Computed values

We ran DFT (LDA) on A15 PtV3 ([001] axis strained uniaxially by +3%) and found that its theoretical band gap is 0.0 eV. When unstrained PtV3 (Pm-3n) is measured, the band gap is 0 eV (a metal, no gap).

We ran DFT-PBE on B2MnO6Zr (space group R-3) and found that its theoretical band gap is 2.1 eV.

When a two-dimensional structure of MoNbS3Se is calculated with AM05, the theoretical band gap is 0.0 eV.

When InOBr (space group Pmmn) (+4.5% uniaxial strain along [010]) is calculated with GW (G₀W₀@PBE), the theoretical band gap is 3.4 eV.

When GeHf2O8Zr (space group Amm2) is calculated with r2SCAN+rVV10, the theoretical band gap is 3.2 eV.

We ran HSE06@PBE on ordered Cd0.25Zn0.75S (space group P3m1) and found that its theoretical band gap is 2.5 eV. In experiments on Cd0.25Zn0.75S (alloy, P63mc), the band gap is 3.2 eV (film, optical absorption).

When NiSi4Ti3 (space group Pm) is calculated with AM05, the theoretical band gap is 0.0 eV.

We ran HSE06@PBE on MgZnW2O8 (space group P2) (+1% uniaxial strain along [001]) and found that its theoretical band gap is 5.0 eV.

When ZnP2O6 (zinc metaphosphate) (space group C2/c) is calculated with HSE06@PBE, the theoretical band gap is 6.7 eV.

When ordered Sc0.8Al0.2N (space group C2/m) (ε_biax = +1% in the (010) plane) is calculated with DFT-PBE, the theoretical band gap is 0.3 eV.

We ran DFT-PBE on CrO6Pr2V (space group P4/mmm) and found that its theoretical band gap is 0.0 eV.

We ran DFT-PBEsol on Cd3Se2Te (space group Cmc2_1) (-3.6% [100] uniaxial strain, lateral dimensions fixed) and found that its theoretical band gap is 0.5 eV.

When ordered NaCl0.8Br0.2 (space group I4/mmm) (using the Ag5Cl4Br cell parameters) is calculated with PBEsol0, the theoretical band gap is 7.0 eV.

When MoNbS4 (space group P-6m2) is calculated with LDA (VWN), the theoretical band gap is 0.0 eV.

We ran DFT-PBE on Cd2MgTe4Zn (space group I-4) (ε_biax = +1% in the (001) plane) and found that its theoretical band gap is 1.0 eV.

When body-centered tetragonal zinc oxide (ε_biax = +3% in the (001) plane) is calculated with GW (G₀W₀@PBE), the theoretical band gap is 1.7 eV. Experimentally, unstrained ZnO (P63mc) has a band gap of 3.4 eV (298 K).

When Mn2NdSi2 (space group I4/mmm) ([110] axis strained uniaxially by +2.25%) is calculated with PBEsol+U, the theoretical band gap is 0.0 eV.

When ordered Sn0.5Si0.5O2 (space group R-3m) (pressure: 4 GPa) is calculated with HSE06@PBE, the theoretical band gap is 5.0 eV.

We ran DFT (LDA) on CdMg3S3Te (space group P3m1) (-1% biaxial strain in the (0001) plane) and found that its theoretical band gap is 0.6 eV.

When HgPb4Pt (space group I422) is calculated with DFT-PBEsol, the theoretical band gap is 0.0 eV.

We ran rSCAN on AsBiK2S6Sn (space group P3) (ε_biax = +1% in the (0001) plane) and found that its theoretical band gap is 1.4 eV.

When a two-dimensional structure of ordered ReS0.5Se1.5 is calculated with DFT-HSE06, the theoretical band gap is 0.0 eV.

When Ca2NH (calcium nitride hydride) (space group P-3m1) (using the Ca2NF cell parameters) is calculated with LAK, the theoretical band gap is 2.0 eV.

When Ag5InSbSn (space group Pmm2) (ε_biax = +1.5% in the (001) plane) is calculated with DFT-PBEsol, the theoretical band gap is 0.0 eV.